Calculated properties

optB86b-vdW predicts that YZnNS [R$\bar{3}$m, rhombohedral] (remark: doubtful: it includes the strain energy of another functional's geometry) has a heat of formation of -1.03 eV per atom.
LDA gives Cs$_2$KIrH$_6$ [Fm$\bar{3}$m, cubic] (remark: without LO-TO splitting) a maximum zone-center phonon frequency (no LO-TO splitting) of 2025 cm⁻¹.
GGA-PBEsol gives CuCd$_2$InSe$_4$ [Cm, monoclinic] (remark: without LO-TO splitting) a maximum zone-center phonon frequency (no LO-TO splitting) of 202 cm⁻¹.
GGA-PBEsol gives Ta$_3$Pt$_4$ [I4/mmm, tetragonal] an atomic volume of 16.2 Å³/atom.
HSE12s gives NaErSe$_2$ [R$\bar{3}$m, rhombohedral] a magnetization M of 0.75 μB per atom.
PET-OMat-S (machine-learned potential) gives cubic manganese hexafluorozirconate (remark: without LO-TO splitting) a maximum zone-center phonon frequency (no LO-TO splitting) of 619 cm⁻¹.
TASK gives CdHg2ZnSTe3 [Amm2] (remark: doubtful: the gap is so narrow that the bands may be inverted) a hole effective mass (harmonic mean over directions) of 0.110 m0.
LAK gives Al$_2$NP [P3m1, trigonal] (P = 1.5 GPa) a calculated E$_g$ of 0.16 eV.
PET-OMAD-S (machine-learned potential) gives Ca$_2$MgPAs [Cmc2$_1$, orthorhombic] a heat of formation of -1.08 eV per atom.
r²SCAN predicts that Cd2ZnO3 [Cc] has a heat of formation of -1.31 eV per atom.
GGA-PBEsol predicts that ordered BaSe$_{0.25}$Te$_{0.75}$ [Pmmm, orthorhombic] (P = 4.5 GPa) has a frequency of the lowest Γ-point optical mode (negative values denote imaginary frequencies) of 36.70 cm⁻¹.
RS-DDH predicts that RbKCaH$_4$ [I4mm, tetragonal] ([001]–[100] shear strain: +3.6%) has a calculated E$_g$ of 5.89 eV.
Measurements on unstrained Sr2Ta2O7 (Cmcm) find a band gap of 4.6 eV. r²SCAN predicts that strontium pyrotantalate [C2/m, monoclinic] (with the lattice vectors of Ca$_2$Ta$_2$O$_7$) has a calculated E$_g$ of 5.10 eV.
r2SCAN+SOC predicts that Ta$_2$Al$_3$Pb [Fmmm, orthorhombic] has a calculated E$_g$ of 0.00 eV.
GGA-PBEsol predicts that AuNiO$_2$ [P6$_3$/mmc, hexagonal] (remark: without LO-TO splitting) has a maximum zone-center phonon frequency (no LO-TO splitting) of 601 cm⁻¹.
AM05 gives TiNbWN$_3$ [P$\bar{6}$, hexagonal] (remark: doubtful: it includes the strain energy of another functional's geometry) a heat of formation of -1.18 eV per atom.
GGA-PBEsol gives AcZn$_2$VN$_4$ [I$\bar{4}$2m, tetragonal] (ε_[001] = -1%, uniaxial) an ε(0) of 22.8.
MACE-MPA-0 (machine-learned potential) predicts that Ca2ScRuO6 [#225] (remark: not the ground state) has a frequency of the lowest Γ-point optical mode (negative values denote imaginary frequencies) of -215.7 cm⁻¹.
r2SCAN+SOC gives Hf$_4$N$_4$At$_3$Br [Fmm2, orthorhombic] (remark: doubtful: it includes the strain energy of another functional's geometry) a heat of formation of -1.58 eV per atom.
Measurements on unstrained CaAl2O4 (P21/c) find a volume of 12.76 Å³/atom (diffraction). HSE predicts that calcium monoaluminate [P2$_1$/m, monoclinic] (ε$_{biax}$ = -0.8% in the (001) plane) has an atomic volume of 10.2 Å³/atom.
HSE gives ordered Sn$_{0.375}$Ge$_{0.625}$ [Cm, monoclinic] an atomic volume of 27.3 Å³/atom.
CHGNet 0.3.0 (machine-learned potential) gives TaMo4 [I4/m] (+2.4% biaxial strain in the (001) plane) a frequency of the lowest Γ-point optical mode (negative values denote imaginary frequencies) of 50.14 cm⁻¹.
GGA-PBEsol predicts that Ca3As2P [P-62m] (-1.5% uniaxial strain along [0001]) has a frequency of the lowest Γ-point optical mode (negative values denote imaginary frequencies) of 93.72 cm⁻¹.
r²SCAN predicts that CaLa$_2$Ir [R$\bar{3}$m, rhombohedral] has a calculated E$_g$ of 0.00 eV.
HSE06+D3(BJ) predicts that ordered AsSbS$_{1.5}$Se$_{1.5}$ [R3m, rhombohedral] has a heat of formation of -0.18 eV per atom.
r²SCAN predicts that Cd2InGa3O8 [R-3m] has a heat of formation of -1.81 eV per atom.
LDA predicts that HfCuGe [P63/mmc] has a density of electronic states g(E) within roughly 0.2 eV on either side of the Fermi level of 0.358 states/eV per atom.
HSE predicts that CoNiAg$_4$ [P4/mmm, tetragonal] (with the lattice vectors of CoNiCu$_4$) has a density of electronic states g(E) within roughly 0.2 eV on either side of the Fermi level of 0.310 states/eV per atom, a spin polarization ratio near the Fermi energy of -41.08 % and a maximum local spin moment of 2.119 Bohr magnetons.
GGA-PBEsol predicts that KCuCl$_2$ [I$\bar{4}$2d, tetragonal] (+1.5% biaxial strain parallel to (001), zero out-of-plane strain) (remark: doubtful) has an ε(0) of 10.8.
MACE-MPA-0 (machine-learned potential) gives ordered Si$_{0.1}$Ge$_{0.9}$ [Cm, monoclinic] a heat of formation of 0.00 eV per atom.
r²SCAN predicts that SrCaGe2TeS3 [Pm] (remark: without LO-TO splitting) has a maximum zone-center phonon frequency (no LO-TO splitting) of 289 cm⁻¹.
Experimentally, unstrained ZnSe (F-43m) has a volume of 22.55 Å³/atom (diffraction). PET-MAD-S 1.6 (machine-learned potential) predicts that zinc-blende ZnSe [F-43m] (+1% biaxial strain in the (110) plane) has an atomic volume of 23.0 Å³/atom.